Simulation summary

At the DFT-r2SCAN level, the (001) surface of SrGa2Al [Pnma] (5.7 Å film) shows a mean distance to the closest neighbouring atom of 2.742 angstrom, a z_max − z_min of the slab's atomic positions of 3.799 angstrom and a separation of the closest pair of atoms of 2.570 angstrom.
According to DFT-HSE06, an Au_Si center in β-YDS (substitution level 1/6) has a doped-site bond distance d_avg, averaged over the 4 nearest neighbours of 1.992 angstrom and a relative variation of the volume per atom of 3.322 %.
According to DFT-PBEsol, Gd substituting for Nb in ilmenite-type LiNbO3 [R-3] (1 in 8) has an a of 5.329 angstrom, a unit cell dimension c of 14.37 angstrom, a doped-site bond distance d_avg, averaged over the 6 nearest neighbours of 2.298 angstrom and a relative variation of the volume per atom of 3.842 %.
According to DFT-HSE06, beta-UCdO4 has an atomic volume of 14.2 Å^3/atom. In the lab, it shows a volume of 14.09 Å³/atom (diffraction).